Crystal; Space group; Theory; Result; measured
L12 HfRh3; -; LAK; lattice parameter a 3.974 angstrom; a = 3.912 Å (experimental value quoted from earlier work)
NaBa2Cu3S5; C2/m; vdW-DF2; "lattice parameter a 16.903 angstrom; lattice parameter b 5.835 angstrom; lattice constant c 10.642 angstrom; lattice parameter β 98.61 °"; -
half-Heusler LuPtBi; -; LDA; lattice parameter a 6.519 angstrom; a = 6.578 Å (single crystal, X-ray diffraction)
orthorhombic LaTe3; Cmcm; r2SCAN+D3; "lattice parameter a 4.426 angstrom; lattice parameter b 26.620 angstrom; lattice constant c 4.380 angstrom"; a = 4.392, b = 26.245, c = 4.417 Å (powder XRD, on the paper's own axes)
orthorhombic K2PdSe10; Pbam; r2SCAN+rVV10; "lattice parameter a 8.320 angstrom; lattice parameter b 16.477 angstrom; lattice constant c 10.994 angstrom"; -
trigonal Pd3P2S8; P-3m1; LAK; "lattice parameter a 7.161 angstrom; lattice constant c 7.318 angstrom"; a = 6.836, c = 7.239 Å (trigonal, single crystal)
Pb2Nb2O3(SeO3)4; C2/c; r2SCAN; "lattice parameter a 26.687 angstrom; lattice parameter b 7.072 angstrom; lattice constant c 7.703 angstrom; lattice parameter β 94.40 °"; -
rhombohedral CdCl2; R-3m; revPBE+D3; "lattice parameter a 3.854 angstrom; lattice constant c 17.342 angstrom"; a = 3.854, c = 17.46 Å (hexagonal)